Calculated properties

Be₂Si₂PAs₃ (C2, #5), Ge_As (site 2 of 2), 1-in-24 replacement by DFT-HSE06 -> calculated largest spacing between adjacent energy levels near the Fermi level 1.257 eV, calculated electronic gap between occupied and empty levels 0.000 eV
Cd₆HgSeTe₆ (R3m, #160) by DFT-HSE06 -> calculated largest spacing between adjacent energy levels near the Fermi level 0.879 eV, calculated electronic gap between occupied and empty levels 0.879 eV
TiSi₄C₅ (Imm2, #44) by DFT-HSE06 -> calculated largest spacing between adjacent energy levels near the Fermi level 2.064 eV, calculated electronic gap between occupied and empty levels 2.064 eV
TiS₃ (P2₁/m, #11) by HSE06+D3(BJ) -> calculated largest spacing between adjacent energy levels near the Fermi level 1.083 eV, calculated electronic gap between occupied and empty levels 1.083 eV [experiment: band gap 1.3 eV]
orthorhombic perovskite LaGaO₃ by B1WC -> calculated largest spacing between adjacent energy levels near the Fermi level 5.191 eV, calculated electronic gap between occupied and empty levels 5.191 eV [experiment: band gap 4.4 eV (orthorhombic perovskite)]
Ge₆SSe₄Te (P1, #1), As_Te, 1-in-4 replacement by DFT-r2SCAN -> calculated largest spacing between adjacent energy levels near the Fermi level 0.226 eV, calculated electronic gap between occupied and empty levels 0.000 eV
CrMnO₄ (Cmcm, #63), Sc_Cr, 1-in-6 replacement by HSEsol (remark: not the ground state; doubtful: the cell's symmetry or starting geometry may have kept it from a lower structure) -> calculated largest spacing between adjacent energy levels near the Fermi level 1.424 eV, calculated electronic gap between occupied and empty levels 1.424 eV
wurtzite GaAs, Te_Ga, 1-in-18 replacement by DFT-HSE06 (remark: doubtful) -> calculated largest spacing between adjacent energy levels near the Fermi level 0.246 eV [experiment: undoped GaAs (phase not stated): band gap 1.4 eV (cesiated surface)]
In2Si2O7 (C2/m), Se substituting for Si, 1 in 6 by WC -> calculated largest spacing between adjacent energy levels near the Fermi level 2.377 eV, calculated electronic gap between occupied and empty levels 2.377 eV
Sc₃Ga₃Al₂N₈ (P4̄, #81), V_Al⁰ (site 1 of 2), 32-atom supercell by DFT-PBEsol (remark: doubtful: the cell, or its vacuum, may be too small for this result) -> calculated largest spacing between adjacent energy levels near the Fermi level 1.695 eV
Mg₂InAl₃O₈ (C2/m, #12), Co_Al (4-fold site), 1-in-6 replacement by PBE0 (remark: doubtful) -> calculated largest spacing between adjacent energy levels near the Fermi level 3.599 eV
CaAl₂O₄ (P2₁/m, #11), vanadium atom occupying a calcium lattice site, 1-in-4 replacement by DD-r²SCANH -> calculated largest spacing between adjacent energy levels near the Fermi level 6.373 eV, calculated electronic gap between occupied and empty levels 6.373 eV, total magnetic moment per cell 3 Bohr magnetons, maximum local spin moment 2.505 Bohr magnetons
BaCu₂O₂ (I4₁/amd, #141), Cs_Ba, 1-in-6 replacement by DFT-r2SCAN -> calculated largest spacing between adjacent energy levels near the Fermi level 1.776 eV, calculated electronic gap between occupied and empty levels 0.000 eV
MgVO3 (Cmcm), Ca substituting for Mg, 1 in 6 by DFT-HSE06 -> calculated largest spacing between adjacent energy levels near the Fermi level 3.874 eV, calculated electronic gap between occupied and empty levels 3.874 eV, total magnetic moment per cell 6 Bohr magnetons, maximum local spin moment 0.796 Bohr magnetons
Sr2PbO4-type Cd₂SnO₄, Ge_Cd, 1-in-8 replacement by DD-RSH-CAM -> calculated largest spacing between adjacent energy levels near the Fermi level 2.059 eV, calculated electronic gap between occupied and empty levels 2.059 eV
In₃Al₄N₇ (Imm2, #44), P_N (next to 3 Al and 1 In), 1-in-14 replacement by GW (G₀W₀@r²SCAN) -> calculated largest spacing between adjacent energy levels near the Fermi level 1.788 eV, calculated electronic gap between occupied and empty levels 1.788 eV
brownmillerite Sr₂In₂O₅, K_Sr, 25% K doping by HLE17 -> calculated largest spacing between adjacent energy levels near the Fermi level 1.871 eV, calculated electronic gap between occupied and empty levels 0.000 eV
Ti₂GeO₆ (P4₂/mnm, #136), Bi_Ti, 1-in-8 replacement by DFT-HSE06 (remark: doubtful: a missing or small moment may come from starting with too little spin, or none) -> calculated largest spacing between adjacent energy levels near the Fermi level 1.432 eV, calculated electronic gap between occupied and empty levels 0.000 eV, total magnetic moment per cell 0.000 Bohr magnetons, maximum local spin moment 0.000 Bohr magnetons
Cd₃SeTe₂ (Cm, #8), As_Te (site 3 of 4), 1-in-12 replacement by DFT-r2SCAN -> calculated largest spacing between adjacent energy levels near the Fermi level 0.919 eV, calculated electronic gap between occupied and empty levels 0.000 eV
Mg6TiO8 (Fm-3m), Sb substituting for Mg, 1 in 24 by DFT (LDA) -> calculated largest spacing between adjacent energy levels near the Fermi level 2.108 eV, calculated electronic gap between occupied and empty levels 0.000 eV
Sc7NiBr12 (R-3) by r²SCAN0 (remark: doubtful) -> calculated largest spacing between adjacent energy levels near the Fermi level 2.148 eV
SrP (P6̄2m, #189) by DFT-r2SCAN -> calculated largest spacing between adjacent energy levels near the Fermi level 0.754 eV, calculated electronic gap between occupied and empty levels 0.754 eV
Zn₃Ga₂Se₆ (R3, #146), S_Se (site 1 of 4), 1-in-18 replacement by DFT-PBEsol -> calculated largest spacing between adjacent energy levels near the Fermi level 1.202 eV, calculated electronic gap between occupied and empty levels 1.202 eV
chalcopyrite CuBS₂, O_S, 1-in-16 replacement by SOGGA -> calculated largest spacing between adjacent energy levels near the Fermi level 1.615 eV, calculated electronic gap between occupied and empty levels 1.615 eV [experiment: undoped CuBS2 (I-42d): band gap 3.61 eV (powder, UV-Vis diffuse reflectance)]
antiferrodistortive SrTiO₃, Se_Ti, 1-in-8 replacement by DD-RSH-CAM -> calculated largest spacing between adjacent energy levels near the Fermi level 2.830 eV, calculated electronic gap between occupied and empty levels 2.830 eV [experiment: undoped SrTiO3 (perovskite, I4/mcm): band gap 3.26 eV (single crystal, 3 K, optical absorption)]
Y₂ScInN₄ (Pmm2, #25), C_N (next to 3 In, 2 Sc and 1 Y), 1-in-16 replacement by MS1 -> calculated largest spacing between adjacent energy levels near the Fermi level 0.535 eV, calculated electronic gap between occupied and empty levels 0.000 eV
CsLi₂H₃O₃ (P2₁/m, #11), P_O (site 2 of 3), 8.33% P doping by GW (G₀W₀@r²SCAN) (remark: doubtful) -> calculated largest spacing between adjacent energy levels near the Fermi level 3.158 eV
Ti₃Pt₃GeSi₂ (Imm2, #44), V_Ti⁰ (site 1 of 2), 36-atom supercell by HISS -> calculated largest spacing between adjacent energy levels near the Fermi level 0.745 eV
TeI4 (P-1), Se substituting for Te, 1 in 6 by DD-PBE0 -> calculated largest spacing between adjacent energy levels near the Fermi level 1.645 eV, calculated electronic gap between occupied and empty levels 1.645 eV
Cu₂CrSe₄ (P4̄2m, #111), vanadium atom occupying a chromium lattice site, 1-in-4 replacement by LMBJ -> calculated largest spacing between adjacent energy levels near the Fermi level 0.325 eV, calculated electronic gap between occupied and empty levels 0.000 eV
Na2AgSbBr6 (R3), neutral Br vacancy (site 1 of 2), 40-atom cell by DD-RSH-CAM -> calculated largest spacing between adjacent energy levels near the Fermi level 2.449 eV, calculated electronic gap between occupied and empty levels 2.449 eV, total magnetic moment per cell 1 Bohr magnetons, maximum local spin moment 0.585 Bohr magnetons
In₄TeSe₂S (Pm, #6), Oᵢ⁰, 32-atom supercell by DD-r²SCANH+SOC -> calculated largest spacing between adjacent energy levels near the Fermi level 1.353 eV, calculated electronic gap between occupied and empty levels 1.353 eV